Simulation summary

## CrNi2Al3 (space group P4/mmm, #123), ε_biax = +2% in the (001) plane
r2SCAN results
remark: not the ground state
density of states within about 0.4 eV of the Fermi level: 0.443 states/eV per atom
largest spin moment on one atom: 2.660 μB
energy relative to the unstrained cell: 4.229 meV/atom
mean in-plane stress, positive in tension: 2.626 GPa

## CaLaFe4Ge4 (space group P4/mmm)
r2SCAN results
formation energy: -0.4 eV per atom

## C24H18N6 (space group P-1), +2.4% biaxial strain in the (010) plane
HSE06+D3 results
lattice constant a: 7.064 Å
lattice constant b: 8.493 Å
lattice constant c: 9.701 Å
density: 1.322 g/cm³
mean distance to the nearest neighbour: 1.153 Å
shortest distance from H to its first shell of neighbours: 1.017 Å
experimental value: C24H18N6 (P-1): a = 6.899, b = 8.655, c = 9.67 Å (single crystal, 298 K, single-crystal X-ray diffraction, on the paper's own axes)

## Cs2AgCuTe2 (space group P-6m2, #187)
PBEsol results
bulk modulus: 29 GPa

## Mn2P (space group P6_3/mmc, #194)
vdW-DF-C09 results
remark: doubtful: it relaxed to a cell whose proportions differ from the given one's by over 8%
density of states within about 0.2 eV of the Fermi level: 0.856 states/eV per atom

## Ag4TeF2 (space group I4/mmm, #139)
SevenNet-l3i5+D3(BJ) (machine-learned potential) results
remark: without LO-TO splitting
highest zone-center phonon frequency: 442 cm⁻¹

## In2Al2NAs3 (space group P3m1, #156), fixed In2Ga2NAs3 cell
r2SCAN results
mean distance to the nearest neighbour: 2.378 Å
mean distance from the Al site to its 4 nearest neighbours: 2.403 Å

## ordered HgSn0.5Si0.5As2 (space group Ama2, #40)
PET-OMAD-S (machine-learned potential) results
formation energy: 0.1 eV per atom

## Ti3Te (space group Pm-3n), -1% uniaxial strain along [001]
PET-MAD-S 1.6 (machine-learned potential) results
volume: 17 Å³ per atom

## Y4Rh3Pt (space group P4/mmm, #123), ε_biax = +3% in the (110) plane
r2SCAN results
remark: doubtful
energy relative to the unstrained cell: 18.68 meV/atom

## ScB4As5 (space group I-4)
DD-RSH-CAM results
calculated band gap: 1.7 eV

## Zn3Al2O6 (space group R3m, #160)
PBEsol results
bulk modulus: 177 GPa